We ran r²SCAN on orthorhombic NbMo$_4$Si (space group Amm2, orthorhombic) (remark: without LO-TO splitting) and found that its highest-frequency Γ mode without LO–TO splitting is 308 1/cm.

When monoclinic SrIn$_2$I$_4$ (space group C2/m, monoclinic) (-2.4% equibiaxial strain in (010)) is calculated with r2SCAN+rVV10 (remark: without LO-TO splitting), the highest-frequency Γ mode without LO–TO splitting is 141 1/cm.

We ran PET-OMAD-S (machine-learned potential) on rhombohedral ordered Mg$_{0.5}$Hg$_{0.5}$Se$_{0.75}$Te$_{0.25}$ (space group R3m, rhombohedral) (remark: without LO-TO splitting) and found that its highest-frequency Γ mode without LO–TO splitting is 299 1/cm.

We ran GAM on hexagonal MgNiP (space group P$\bar{6}$m2, hexagonal) (remark: without LO-TO splitting) and found that its highest-frequency Γ mode without LO–TO splitting is 393 1/cm.

When orthorhombic CsNO$_3$ (space group Pmmn, orthorhombic) is calculated with r2SCAN+D3(BJ) (remark: without LO-TO splitting), the highest-frequency Γ mode without LO–TO splitting is 1412 1/cm.

When trigonal ordered Ga$_{0.5}$Al$_{1.5}$NP (space group P3m1, trigonal) is calculated with HISS (remark: without LO-TO splitting), the highest-frequency Γ mode without LO–TO splitting is 767 1/cm.

We ran LDA on trigonal Bi$_2$STeCl$_2$ (space group P3m1, trigonal) (remark: without LO-TO splitting) and found that its highest-frequency Γ mode without LO–TO splitting is 255 1/cm.

When ZrSe3 (space group P21/m) (-1.5% biaxial strain in the (001) plane) is calculated with GFN1-xTB (tight binding) (remark: without LO-TO splitting), the highest-frequency Γ mode without LO–TO splitting is 239 1/cm. Experiment gives unstrained ZrSe3 (P21/m) a highest zone-centre phonon of 302 cm⁻¹ (298 K, Ag mode, Raman).

When tetragonal CoIn$_2$ (space group I4/mcm, tetragonal) is calculated with SevenNet-0 (machine-learned potential) (remark: without LO-TO splitting), the highest-frequency Γ mode without LO–TO splitting is 213 1/cm.

We ran MACE-MPA-0 (machine-learned potential) on Ba3Sc2ZrO9 (space group P-3m1) (remark: without LO-TO splitting) and found that its highest-frequency Γ mode without LO–TO splitting is 654 1/cm.

We ran r²SCAN on orthorhombic NaAg$_2$Cl$_3$ (space group Immm, orthorhombic) (remark: without LO-TO splitting) and found that its highest-frequency Γ mode without LO–TO splitting is 251 1/cm.

When BiTe (space group Fm-3m) (on the lattice of InTe) is calculated with PBEsol (remark: without LO-TO splitting), the highest-frequency Γ mode without LO–TO splitting is 137 1/cm. Experimentally, BiTe (P-3m1) has a highest zone-centre phonon of 128 cm⁻¹ (film, Raman at room temperature).

When monoclinic K$_2$Li$_2$PbO$_4$ (space group C2/m, monoclinic) is calculated with MACE-MPA-0 (machine-learned potential) (remark: without LO-TO splitting), the highest-frequency Γ mode without LO–TO splitting is 553 1/cm.

When cubic Ca$_2$FeH$_6$ (space group Fm$\bar{3}$m, cubic) is calculated with PBEsol (remark: without LO-TO splitting), the highest-frequency Γ mode without LO–TO splitting is 1735 1/cm.

When orthorhombic BaCaCdSb$_2$ (space group Cmc2$_1$, orthorhombic) is calculated with PET-MAD-S 1.6 (machine-learned potential) (remark: without LO-TO splitting), the highest-frequency Γ mode without LO–TO splitting is 219 1/cm.

When tetragonal TiIrRhAl (space group I$\bar{4}$m2, tetragonal) is calculated with PET-OMat-S (machine-learned potential) (remark: without LO-TO splitting), the highest-frequency Γ mode without LO–TO splitting is 322 1/cm.

We ran HSE06 on rhombohedral CuGePTe (space group R3m, rhombohedral) (remark: without LO-TO splitting) and found that its highest-frequency Γ mode without LO–TO splitting is 352 1/cm.

When rutile-type ZrO$_2$ (at a pressure of 6 GPa) is calculated with PBEsol (remark: without LO-TO splitting), the highest-frequency Γ mode without LO–TO splitting is 800 1/cm. Experimentally, ZrO2 (monoclinic, P21/c) at ambient pressure has a highest zone-centre phonon of 753 cm⁻¹ (powder, Raman spectroscopy).

When MgPSe (space group Pmn21) is calculated with PBEsol (remark: without LO-TO splitting), the highest-frequency Γ mode without LO–TO splitting is 414 1/cm.

We ran PBEsol+D3 on CdI2-type SiS$_2$ (uniaxial [11$\bar{2}$0] strain of +1.5%) (remark: without LO-TO splitting) and found that its highest-frequency Γ mode without LO–TO splitting is 568 1/cm. As measured, unstrained SiS2 (bulk chain structure of edge-sharing tetrahedra, Ibam) has a highest zone-centre phonon of 630 cm⁻¹ (Raman).

When tetragonal NbS$_2$ (space group P4$_2$/mnm, tetragonal) (at a pressure of 2.5 GPa) is calculated with SevenNet-0 (machine-learned potential) (remark: without LO-TO splitting), the highest-frequency Γ mode without LO–TO splitting is 417 1/cm. Experimentally, NbS2 (3-layer polytype, R3m) at ambient pressure has a highest zone-centre phonon of 450 cm⁻¹ (Raman spectroscopy).

We ran PBEsol on ZrTiW4Mo6 (space group C2/m) (remark: without LO-TO splitting) and found that its highest-frequency Γ mode without LO–TO splitting is 290 1/cm.

We ran MACE-MPA-0 (machine-learned potential) on monoclinic AgAl$_2$Te$_3$I (space group Cm, monoclinic) (remark: without LO-TO splitting) and found that its highest-frequency Γ mode without LO–TO splitting is 317 1/cm.

We ran PBEsol+D3 on rhombohedral MgPbF$_6$ (space group R$\bar{3}$, rhombohedral) (remark: without LO-TO splitting) and found that its highest-frequency Γ mode without LO–TO splitting is 522 1/cm.